Q: What does HSE06@PBE give for Mg_Cd in zinc-blende cadmium(II) telluride (F-43m) (1 in 16)?
A: The calculated widest gap near the Fermi level is 1.442 eV and the calculated gap between filled and empty levels is 1.442 eV.
When undoped CdTe (F-43m) is measured, the band gap is 1.51 eV (single crystal, 300 K, optical absorption).

Task: estimate the MACE-MPA-0 (machine-learned potential) result for a (110) slab of HfZrC₂ (P4/mmm) (7.0 Å film).
Answer: surface energy 2.04 J/m2

Task: estimate the PBE result for fluorite cadmium difluoride.
Answer: lattice constant a 5.491 Å
In the lab, it shows a = 5.39 Å (cF12).

Q: What does PBEsol give for TiTaNi₂Al₄ (Pmm2)?
A: The lattice constant a is 2.881 Å, the lattice constant b is 4.363 Å, the lattice constant c is 9.067 Å, the density is 6.616 g/cm³, the mean distance to the nearest neighbour is 2.546 Å and the mean distance from Ta to its 14 nearest neighbours is 2.805 Å.

Task: estimate the PBE result for W₂MoSi₆ (C222) (remark: without LO-TO splitting).
Answer: top optical phonon 410 cm-1

Q: What does PBE+D3(BJ) give for In_Ge (next to 1 Ge and 3 Sn) in SnGeSi (P3m1) (1 in 8)?
A: The substitution energy is 0.66 eV.

Task: estimate the RPBE result for a neutral Ti vacancy in TiTaNi4 (F-43m) (24-atom cell).
Answer: density of states within about 0.4 eV of the Fermi level 1.120 states/eV per atom, net spin moment of the cell 0.001 μB and largest spin moment on one atom 0.000 μB

Q: What does LDA give for CoMoS₂Se₂ (Cm)?
A: The volume is 17.2 Å³/atom.

Q: What does r2SCAN give for the (110) surface of Ge (Ia-3) (9.8 Å film, hydrogen-capped)?
A: The distance between the film's outermost nuclei other than H is 9.468 Å and the shortest distance between two atoms other than H is 2.397 Å.

Task: estimate the r2SCAN result for Lu2PtCoSb2 (R3m).
Answer: density of states within about 0.4 eV of the Fermi level 0.587 states/eV per atom

Q: What does PBE give for a (001) slab of argutite (germanium oxide) (10.2 Å film)?
A: The surface energy is 1.96 J/m2.

Q: What does PBE give for PtSeTe (P3m1)?
A: The lattice constant a is 3.951 Å and the lattice constant c is 5.229 Å.

Task: estimate the PBEsol result for KLaTi₂O₆ (I-42m) (remark: doubtful).
Answer: hole mass (harmonic mean over directions) 1.179 m_e

Task: estimate the PBEsol result for a (110) slab of Hf₂CN (P4/mmm) (4.5 Å film).
Answer: work function 2.62 eV

Q: What does PBEsol give for neutral V_Ge in Mg₂GeSiO₆ (R3) (40-atom cell)?
A: The mean outward shift of the defect site's first shell of neighbours is 0.192 Å and the largest shift of a host atom is 0.326 Å.

Task: estimate the MACE-MPA-0 (machine-learned potential) result for neutral V_O (next to 1 Al and 1 Cu) in Cu₃In₂AlO₆ (C2/m) (36-atom cell, from the pure elements).
Answer: defect formation energy 4.41 eV